MACE-MPA-0+D3(BJ) (machine-learned potential) predicts that Ga4Al2P5As (Pmm2) (at 1 GPa) has a mean atomic volume of 20.4 Å³ per atom. PBEsol+D3 predicts that wurtzite aluminum monophosphide has a mean atomic volume of 20.5 Å³ per atom. PET-OMat-S (machine-learned potential) gives TiVW2N2 (C222) a mean atomic volume of 11.9 Å³ per atom. DFT (r2SCAN) predicts that Ag2Te (disilver telluride) (I4/mmm) has a mean atomic volume of 24.9 Å³ per atom. Experimentally, Ag2Te (P21/c) has a volume of 22.56 Å³/atom (297 K, diffraction). DFT (r2SCAN) predicts that ZrTi2N3 (C2/c) has a mean atomic volume of 10.5 Å³ per atom. MACE-MPA-0 (machine-learned potential) gives Ba3IrMn2O9 (R3m) (-1.5% biaxial strain in the (0001) plane) a mean atomic volume of 14.0 Å³ per atom. RPBE predicts that Cd6HgTe7 (R3m) (+3% uniaxial strain along [0001]) has a mean atomic volume of 38.7 Å³ per atom. DFT-PBE gives SrLaFeO4 (Cmcm) a mean atomic volume of 13.6 Å³ per atom. PBE+D3(BJ) predicts that GeSSe (P3m1) (+1% uniaxial strain along [1-100]) has a mean atomic volume of 20.9 Å³ per atom. SevenNet-l3i5 (machine-learned potential) predicts that SrTaNb2O6 (Amm2) has a mean atomic volume of 13.2 Å³ per atom. DFT-PBE predicts that ordered In0.25Ga0.75N (P3m1) has a mean atomic volume of 12.9 Å³ per atom. DFT-PBEsol gives ordered Ba0.5Sr0.5HfO3 (Cmmm) (+0.75% uniaxial strain along [100]) a mean atomic volume of 14.1 Å³ per atom.